Calculated properties

crystal, symmetry, system, theory, remark, result, lab value
HgMn3S4, Pmm2, -, HSE, not the ground state, formation energy -0.91 eV per atom, -
Ca3CoO, Pm-3m, -, DFT-LDA, -, density of states within about 0.2 eV of the Fermi level 1.270 states/eV per atom; spin polarisation near the Fermi level -61.41 %; largest spin moment on one atom 1.153 μB, -
Ag3Pt, P63/mmc, started as Cmcm, GGA-PBEsol, -, lowest optical phonon at the zone centre (negative if imaginary) -36.95 cm⁻¹, -
Pd3SnSr4, Pmm2, -, DFT-LDA, -, density of states within about 0.2 eV of the Fermi level 0.560 states/eV per atom, -
Mo3V5, P4/mmm, +1.2% uniaxial strain along [001], r²SCAN, -, lattice constant a 3.037 Å; lattice constant c 12.26 Å; density 7.966 g/cm³; mean distance to the nearest neighbour 2.633 Å; shortest distance from Mo to its first shell of neighbours 2.627 Å; longest distance from Mo to its first shell of neighbours 2.652 Å, -
Ga2TeSe2, P1, -2.4% biaxial strain in the (001) plane, r²SCAN, -, volume 26.5 Å³ per atom, unstrained Ga2TeSe2 (I41md): volume = 28.26 Å³/atom (diffraction)
double perovskite Ba2O6UZn, -, +3% biaxial strain in the (001) plane, GGA-PBEsol, -, static dielectric constant 38.0, -
BiPb2SbTe5, P1, on the lattice of Sn2BiSbTe5, HSE, -, calculated smallest direct gap 0.661 eV, -
Al3NiS6, R-3, -, PET-OMat-S (machine-learned potential), -, bulk modulus 61 GPa, -
Hf3Pt2NiAl3, P-62m, -, GGA-PBEsol, -, density of states within about 0.2 eV of the Fermi level 0.286 states/eV per atom, -
AlHfNiPd, F-43m, -, HSE, without LO-TO splitting, highest zone-center phonon frequency 254 cm⁻¹, -
Lu5TiZn6, Immm, -, MACE-MPA-0 (machine-learned potential), -, shear modulus (Hill average) 32.00 GPa; Young's modulus (Hill average) 82.06 GPa; Poisson's ratio (Hill average) 0.282; longitudinal speed of sound in a polycrystal 3.423 km/s; transverse speed of sound in a polycrystal 1.886 km/s; elastic Debye temperature 229.7 K, -